First-principles data

| Compound | Space group | Case | Functional | Remark | Volume [Å³/atom] | experiment |
|---|---|---|---|---|---|---|
| cubic C4A3 | I-43m, No. 217 | - | DFT-LDA | - | 14.3 | volume = 15.12 Å³/atom (diffraction) |
| cubic molybdenum triselenide | Im-3, No. 204 | - | GAM | - | 23.2 | - |
| tetragonal Ge1 Ta1 Ti1 | I4/mmm, No. 139 | - | HSE | - | 16.1 | - |
| monoclinic ordered Ba0.25Sr0.5Ca0.25S | P2/m, No. 10 | - | r²SCAN | - | 27.9 | - |
| In2Ga2N3Sb | R3m | at 4 GPa | DFT-LDA | - | 16.3 | - |
| Na2NiPd2Se4 | Fmmm | - | MACE-MPA-0 (machine-learned potential) | doubtful: it relaxed to a cell whose proportions differ from the given one's by over 8% | 22.4 | - |
| trigonal Pt2 S2 Te4 Zr1 | P3m1, No. 156 | external pressure of 1.5 GPa | optPBE-vdW | - | 24.3 | - |
| ScGaTe3 | Cmc21 | - | r²SCAN+D3(BJ) | - | 31.1 | - |
| RhZnAl4 | I41/amd | - | BEEF-vdW | - | 17.5 | - |
| hexagonal Cs1 Cu1 Te1 | P6_3/mmc, No. 194 | - | GGA-PBEsol | - | 32.3 | - |
| triclinic Br1 Cd1 H1 | P1, No. 1 | - | GGA-PBEsol | - | 27.0 | - |
| triclinic Au1 Ca1 F5 | P-1, No. 2 | +1% equibiaxial strain in (001) | SevenNet-l3i5 (machine-learned potential) | - | 18.5 | - |
| orthorhombic Pb3 S2 Se1 | Immm, No. 71 | - | DFT-LDA | - | 25.4 | - |
| trigonal Au4 Bi1 Ge4 Sb3 | P3m1, No. 156 | - | PET-OMat-S (machine-learned potential) | doubtful: it relaxed to a cell whose proportions differ from the given one's by over 8% | 23.3 | - |
| monoclinic Al1 Cs2 Te4 V1 | C2, No. 5 | - | r²SCAN | - | 42.2 | - |
| Pb2GeSe2Te | P3m1 | - | r²SCAN | - | 29.3 | - |
| rhombohedral Cr3 Hf2 Mn1 | R-3m, No. 166 | uniaxial [11-20] strain of +3.6% | r²SCAN+rVV10 | - | 14.5 | - |
| Pb2Sn2HgS5 | Cm | +1.5% biaxial strain in the (010) plane | GGA-PBEsol | - | 25.0 | - |
| hexagonal Ga3 Pd2 Sr1 | P6/mmm, No. 191 | - | GGA-PBEsol | - | 18.2 | - |
| 4H-carborundum | P6_3mc, No. 186 | +3% equibiaxial strain in (10-10) | PET-OMAD-S (machine-learned potential) | - | 10.9 | unstrained SiC (R3m): volume = 10.35 Å³/atom (diffraction) |
| orthorhombic Ag3Sn | - | -1% equibiaxial strain in (001) | SCAN+rVV10 | - | 18.2 | unstrained Ag3Sn (Pmmn): volume = 18.49 Å³/atom (diffraction) |
| Hf2CB | I41/amd | - | TM | - | 13.0 | - |
| tetragonal Ag1 Al3 P2 Se2 | P-4m2, No. 115 | - | vdW-DF3-opt1 | - | 22.4 | - |
| hexagonal Ga1 Pt1 Zr1 | P6_3/mmc, No. 194 | - | r²SCAN | - | 17.2 | - |